tetragonal scandium niobate (ScNbO4) (space group I41/amd), on the lattice of ScVO4 by LAK -> computed Eg 4.3 eV; vs lab value: unstrained ScNbO4 (monoclinic wolframite-type, P2/c): band gap = 4.8 eV (powder, UV-vis diffuse reflectance)
orthorhombic chromium disilicide (CrSi2) (space group Fddd) by DFT-PBEsol -> V/N 12 Å³/atom; vs lab value: CrSi2 (P6422): volume = 12.02 Å³/atom (diffraction)
monoclinic Li2ZnIn2Se4S (space group Cm) by DFT-PBEsol -> computed smallest valence-to-conduction band gap at the same k-point 1.423 eV
rhombohedral SrPdH6 (space group R-3m), -0.75% uniaxial strain along [0001] by OFR2 -> V/N 10 Å³/atom